Simulation summary

crystal, space group, method, result, experiment
SrCa2CuN, P4/mmm, PBEsol, formation energy -0.36 eV/atom, -
lanthanum scandate, P21/m, PBEsol, volume 15.6 Å³/atom, LaScO3 (Pnma): volume = 13.31 Å³/atom (diffraction)